PbNb2O6 (space group P-3) was studied in r2SCAN+rVV10, where its volume equals 14.3 Å³ per atom. Experiment gives PbNb2O6 (R3m) a volume of 13.62 Å³/atom (diffraction). monoclinic Zn$_2$PoO$_3$Cl$_2$ (space group P2$_1$/m) was studied in r2SCAN+rVV10, where its volume equals 17.0 Å³ per atom. hexagonal KZnP (space group P6$_3$/mmc) was studied in r2SCAN+rVV10, where its volume equals 23.7 Å³ per atom. As measured, KZnP (P63/mmc) has a volume of 24.48 Å³/atom (diffraction). orthorhombic Rb$_3$CuSi$_4$ (space group Ama2) was studied in r²SCAN, where its volume equals 31.7 Å³ per atom. Within r²SCAN, double perovskite LiSr$_2$ReO$_6$ (space group Fm$\bar{3}$m) is found to have a volume of 12.1 Å³ per atom. Within r²SCAN, tetragonal MgHfZr (space group P4/nmm) is found to have a volume of 22.6 Å³ per atom. Zr5OsSn2 (space group I4/mcm) was studied in r2SCAN+rVV10, where its volume equals 21.8 Å³ per atom. Within r2SCAN+rVV10, Sc3I5Br (space group P3m1) is found to have a volume of 32.2 Å³ per atom. hexagonal Sc$_3$Zr$_3$ReTe$_2$ (space group P$\bar{6}$2m) was studied in r²SCAN, where its volume equals 22.3 Å³ per atom. Within r²SCAN, tetragonal bismuth orthoarsenate (BiAsO$_4$) (space group I4$_1$/amd) is found to have a volume of 14.2 Å³ per atom. When BiAsO4 (P21/c) is measured, the volume is 13.35 Å³/atom (diffraction). orthorhombic Lu$_2$Ni$_2$Pb (space group Cmmm) was studied in r2SCAN+rVV10, where its volume equals 19.3 Å³ per atom. Within r²SCAN, orthorhombic CaTh$_2$N$_2$H$_4$ (space group Imm2) is found to have a volume of 14.6 Å³ per atom. Within r²SCAN, tetragonal CsCu$_4$Se$_3$ (space group P4/mmm) is found to have a volume of 21.1 Å³ per atom. Within r²SCAN, tetragonal Cs$_2$MgHfO$_4$ (space group I$\bar{4}$) is found to have a volume of 20.3 Å³ per atom. monoclinic WMo$_2$Te$_2$O$_{15}$ (space group Cc) was studied in r²SCAN, where its volume equals 12.2 Å³ per atom. Within r2SCAN+D4, orthorhombic AgICl$_4$ (space group Ibam) is found to have a volume of 27.3 Å³ per atom. cubic Li$_2$PdTl (space group F$\bar{4}$3m) was studied in r²SCAN, where its volume equals 16.6 Å³ per atom. monoclinic Y$_4$HgCl$_{12}$ (space group C2/m) was studied in r2SCAN+rVV10, where its volume equals 31.7 Å³ per atom. Within r²SCAN, Zn4PtO5 (space group P42/mmc) is found to have a volume of 12.0 Å³ per atom. Mo3Se2S4 (space group Amm2) was studied in r²SCAN, where its volume equals 22.3 Å³ per atom. Within GGA-PBE, hexagonal LiThB (space group P$\bar{6}$2m) is found to have a volume of 17.3 Å³ per atom. SrPtAs (space group P213) was studied in GGA-PBEsol, where its volume equals 23.4 Å³ per atom. trigonal cesium palladium(IV) bromide (Cs$_2$PdBr$_6$) (space group P$\bar{3}$m1) was studied in r2SCAN+rVV10, where its volume equals 33.0 Å³ per atom. Within r²SCAN, RuPo2 (space group Pnnm) is found to have a volume of 26.0 Å³ per atom. Li2CaO2 (space group P-3m1) was studied in HSE, where its volume equals 10.4 Å³ per atom. Within r2SCAN+rVV10, CdSn4Te5 (space group P3m1) is found to have a volume of 32.8 Å³ per atom. Within r2SCAN+rVV10, CaTaVO6 (space group P1) is found to have a volume of 12.8 Å³ per atom. cubic Cs$_2$HgMnCl$_6$ (space group Fm$\bar{3}$m) was studied in r2SCAN+U+rVV10, where its volume equals 27.8 Å³ per atom. Within r²SCAN, cubic BiNiTe (space group P2$_1$3) is found to have a volume of 22.5 Å³ per atom. trigonal HfNbCAs (space group P$\bar{3}$m1) was studied in r²SCAN, where its volume equals 15.0 Å³ per atom. orthorhombic ZrCoSi (space group Pnma) was studied in r²SCAN, where its volume equals 14.8 Å³ per atom. cubic Rb$_2$BeTiO$_4$ (space group F$\bar{4}$3m) was studied in r²SCAN, where its volume equals 15.6 Å³ per atom.